| compound | space group | case | theory | volume per atom [A^3/atom] | experimental value |
|---|---|---|---|---|---|
| rock-salt CaO | Fm-3m | +1.6% uniaxial strain along [111] | DFT (PBEsol) | 13.7 | unstrained CaO (Fm-3m): volume 13.97 Å³/atom (293 K, diffraction) |
| GaBPSb | P3m1 | uniaxially strained by -3% along [0001] | DFT (PBEsol) | 18.5 | - |
| zinc blende AlAs | F-43m | -2% biaxial strain parallel to (111) | PET-MAD-S 1.6+D3(BJ) (machine-learned potential) | 21.9 | unstrained AlAs (F-43m): volume 22.67 Å³/atom (diffraction) |
| Pt2Al3 intermetallic | P-3m1 | - | MEAM (force field) | 16.2 | - |
| GaAl2As3 | I-4m2 | - | GFN1-xTB (tight binding) | 22.4 | - |
| TaMo2 intermetallic | P-3m1 | - | DFT-LDA | 15.6 | - |
| antifluorite Ca2Si | - | - | DFT (PBE) | 30.6 | - |
| RbLaO2 | R-3m | at 5 GPa | PET-OMAD-S (machine-learned potential) | 17.9 | RbLaO2 (R-3m) at ambient pressure: volume 19.82 Å³/atom (diffraction) |
| wurtzite GaN | P63mc | - | DFT (PBEsol) | 11.4 | volume 11.52 Å³/atom (diffraction) |
| α′-InAg3 | - | - | PBEsol+D3(BJ) | 16.9 | volume 17.79 Å³/atom (diffraction) |
| fluorite-type SnO2 | - | - | MACE-MPA-0 (machine-learned potential) | 11.0 | SnO2 (P42/mnm): volume 11.92 Å³/atom (diffraction) |
| A15 Mo3Si | Pm-3n | - | r2SCAN meta-GGA | 14.6 | volume 14.58 Å³/atom (diffraction) |
| NbSiC2 | P3m1 | - | DFT (PBEsol) | 12.2 | - |
| NiAs-type BiNi | P6_3/mmc | - | DFT (PBE) | 19.9 | - |
| wurtzite BN | - | - | DFT (PBEsol) | 5.9 | BN (F-43m): volume 5.91 Å³/atom (diffraction) |
| magnesium silicide Mg2Si | Fm-3m | -1.6% biaxial strain parallel to (001) | DFT (PBEsol) | 20.5 | unstrained Mg2Si (Fm-3m): volume 21.34 Å³/atom (diffraction) |